Calculated properties

[MACE-MPA-0+D3(BJ) (machine-learned potential)] R-diniobium pentoxide, -1% uniaxial strain along [010]: energy relative to the unstrained cell = 0.778 meV/atom, uniaxial stress, positive in tension = -1.738 GPa
[HSE06] B3 magnesium telluride, +1.6% biaxial strain in the (001) plane: calculated band gap = 3.14 eV [experimental value: unstrained MgTe (F-43m): band gap = 3.6 eV]